Within r²SCAN+U, NaCuO2 (sodium cuprate(III)) (space group Cmcm) is found to have a bulk elastic modulus of 56 GPa. CuV3Se6 (space group P-1) was studied in r2SCAN, where its bulk elastic modulus equals 52 GPa. LiCa3OsO6 (space group R-3c) was studied in r2SCAN, where its bulk elastic modulus equals 112 GPa. Within r2SCAN, Be2O(CN2) (space group P-4m2) is found to have a bulk elastic modulus of 161 GPa. Within r2SCAN, Y2ScO3N (space group R3m) is found to have a bulk elastic modulus of 165 GPa. Within r2SCAN, Ti6Al2N (space group I4/mmm) is found to have a bulk elastic modulus of 144 GPa. Within r²SCAN+rVV10, Ca2OCl2 (space group R-3m) is found to have a bulk elastic modulus of 32 GPa. MnAu (space group P4/mmm) was studied in r2SCAN, where its bulk elastic modulus equals 122 GPa. Within r²SCAN+U, LiBa4MnW2O12 (space group P3m1) is found to have a bulk elastic modulus of 105 GPa. In2SnTe (space group R3m) was studied in r²SCAN+rVV10, where its bulk elastic modulus equals 37 GPa. Within r2SCAN, ZnOs2O6 (space group P42/mnm) is found to have a bulk elastic modulus of 228 GPa. Measurements on CaC2 (CaC2-I, tetragonal, I4/mmm) find a bulk modulus of 62 GPa (powder, in situ high-pressure XRD). Within r2SCAN, calcium acetylide-III is found to have a bulk elastic modulus of 59 GPa. NbMn2C2 (space group R-3m) was studied in r2SCAN, where its bulk elastic modulus equals 197 GPa. Within r²SCAN+rVV10, tainiolite (K0.5Li0.5MgSi2O5F) is found to have a bulk elastic modulus of 77 GPa. Mo3ReO12 (space group P1) was studied in r²SCAN+U, where its bulk elastic modulus equals 39 GPa. Within r2SCAN, CaZr(BO3)2 (space group R-3) is found to have a bulk elastic modulus of 123 GPa.